| formula | space group | system | functional | remark | result | lab value |
|---|---|---|---|---|---|---|
| MoSSe | P-6m2, No. 187 | - | HSE03 | - | theoretical band gap E<sub>g</sub> 1.0 eV | MoSSe (P3m1): band gap 1.96 eV (film, 1 layer, 13 K, scanning tunnelling spectroscopy) |
| SiGe | Cm, No. 8 | (010) plane strained biaxially by -2% | GFN1-xTB (tight binding) | - | cell volume per atom 23 Å3/atom | - |
| B2 MgAg | Pm-3m | - | AM05 | - | density of states within about 0.2 eV of the Fermi energy 0.274 states/eV per atom; ⟨v<sub>F</sub>⟩ 12.87 10⁵ m/s | - |
| Ta<sub>2</sub>Nb<sub>4</sub>CN<sub>2</sub> | C2, No. 5 | -1% [001] uniaxial strain | PBEsol | - | density of states within about 0.2 eV of the Fermi energy 0.321 states/eV per atom; E<sub>strain</sub> 1.613 meV/atom; uniaxial tensile stress (negative in compression) -3.813 GPa | - |
| Ti<sub>5</sub>SiN<sub>8</sub> | F-43m, No. 216 | (001) plane strained biaxially by +1% | PBE | - | theoretical minimum vertical band gap 0.365 eV | - |
| HgGa5 | P-6m2 | - | PET-OMAD-S (machine-learned potential) | - | cell volume per atom 19 Å3/atom | - |
| Zr2SiN3 | P-3m1 | - | PBEsol | - | heat of formation -1.2 eV atom⁻¹ | - |
| TiSiO4 | C2 | - | rigid-ion Morse (force field) | - | cell volume per atom 20 Å3/atom | - |
| Zr<sub>3</sub>TiO<sub>8</sub> | Amm2, No. 38 | - | HSE06+D3(BJ)-ATM | - | theoretical band gap E<sub>g</sub> 4.4 eV | - |
| BiSbSe<sub>2</sub>Te | R3m, No. 160 | +2% uniaxial deformation along [1-100], cell otherwise fixed | HSE06@PBE | doubtful: the gap is so narrow that the bands may be crossed or inverted | theoretical minimum vertical band gap 0.045 eV | unstrained BiSbSe2Te (tetradymite solid solution, R-3m): band gap 0.3 eV (77 K, scanning tunneling spectroscopy) |
| CaNbO2S | P4/mmm | - | LDA | - | density of states within about 0.2 eV of the Fermi energy 0.270 states/eV per atom; Hill-averaged shear modulus G<sub>H</sub> 57.60 GPa; Hill Young's modulus E<sub>H</sub> 153.3 GPa; elastic constant C<sub>11</sub> 396.2 GPa; elastic constant C<sub>12</sub> 112.0 GPa; elastic constant C<sub>13</sub> 40.71 GPa | - |
| GeSe | - | sheet | PBE | - | softest optical mode frequency at q = 0 (negative if unstable) 69.06 1/cm | - |
| NbTaRuCo<sub>5</sub> | Pmm2, No. 25 | at 5 GPa | PET-MAD-S 1.6 (machine-learned potential) | - | cell volume per atom 12 Å3/atom | - |
| 2H-tin disulfide | P-3m1, No. 164 | - | LDA | - | cell volume per atom 21 Å3/atom | - |
| GeSi<sub>3</sub>O<sub>8</sub> | P3, No. 143 | -1.5% [1-100] uniaxial strain | PET-OMat-S (machine-learned potential) | - | cell volume per atom 16 Å3/atom | - |
| MgZn<sub>3</sub>S<sub>4</sub> | P3m1, No. 156 | -3.6% [0001] uniaxial strain | PBEsol | - | cell volume per atom 20 Å3/atom | - |
| rutile-type chromium dioxide | - | - | TPSS | - | theoretical band gap E<sub>g</sub> 0.0 eV | - |
| TaNbAsP | Imm2, No. 44 | - | LAK | doubtful: the k-mesh, or the interpolation on it, may be too coarse | density of states within about 0.2 eV of the Fermi energy 0.143 states/eV per atom | - |
| TiVP<sub>2</sub> | Imm2, No. 44 | (010) plane strained biaxially by +1.6% | PBE | - | cell parameter a 3.249 Å; unit-cell parameter b 3.213 Å; unit cell dimension c 11.28 Å; mass density 4.532 g/cc; average nearest-neighbour interatomic distance 2.444 Å; shortest P–neighbor distance in the first coordination shell 2.405 Å | - |
| Pb<sub>2</sub>Ge<sub>3</sub>Si<sub>7</sub> | Cm, No. 8 | - | TPSS | - | density of states within about 0.4 eV of the Fermi energy 0.234 states/eV per atom | - |
| BaPbTiSnO<sub>6</sub> | P4<sub>2</sub>/mmc, No. 131 | -2.4% uniaxial deformation along [001], cell otherwise fixed | PBE | - | E<sub>strain</sub> 7.326 meV/atom; uniaxial tensile stress (negative in compression) -7.133 GPa | - |
| KNaH<sub>2</sub>Te<sub>2</sub> | Pm, No. 6 | +1.2% [010] uniaxial strain | HSE06@PBE | - | theoretical minimum vertical band gap 2.891 eV | - |
| TiSnS<sub>4</sub> | - | freestanding sheet, biaxial strain ε<sub>∥</sub> = -1% | PBE | - | E<sub>strain</sub> 2.541 meV/atom; mean normal membrane stress (tension positive) -0.883 N/m | - |
| trigonal selenium | - | -2.25% [11-20] uniaxial strain | LDA | - | theoretical minimum vertical band gap 0.338 eV | unstrained Se (P3221): smallest direct gap 1.95 eV (at an unstated temperature) |
| Mn<sub>2</sub>Co<sub>3</sub>Au<sub>3</sub> | P-4m2, No. 115 | - | PBEsol | - | cell volume per atom 14 Å3/atom | - |
| ZrNbSi<sub>4</sub> | F222, No. 22 | - | PET-OMat-S (machine-learned potential) | - | B<sub>0</sub> 143 GPa | - |
| Ge<sub>7</sub>C | P-43m, No. 215 | - | PBEsol | - | cell volume per atom 20 Å3/atom | - |
| Ga<sub>3</sub>AlP<sub>4</sub> | Cm, No. 8 | (001) biaxial strain, ε<sub>∥</sub> = +3%, ε<sub>⊥</sub> = 0 | PBE | - | orientationally averaged effective hole mass (harmonic average) 0.233 m₀; E<sub>strain</sub> 20.42 meV/atom; average in-plane stress (σ<sub>xx</sub> + σ<sub>yy</sub>)/2 (tensile > 0) 4.890 GPa | - |
| SnHfO3 | Pm-3m | at 3 GPa | PBEsol | - | orientationally averaged effective hole mass (harmonic average) 0.362 m₀ | - |
| antimony selenide (Sb<sub>2</sub>Se<sub>3</sub>) | C2/m, No. 12 | - | r2SCAN+D3(BJ) | - | mean distance between the Se site and its first-shell neighbors 2.865 Å | - |
| Cu<sub>2</sub>PdSn | Fm-3m, No. 225 | - | AM05 | doubtful: it includes the strain energy of another functional's geometry | heat of formation -0.2 eV atom⁻¹ | - |
| Sn3SSe5 | P3m1 | - | HSE06@PBE | - | theoretical band gap E<sub>g</sub> 1.1 eV | Sn3SSe5 (alloy, P-3m1): optical gap 1.41 eV (300 K, piezoreflectance) |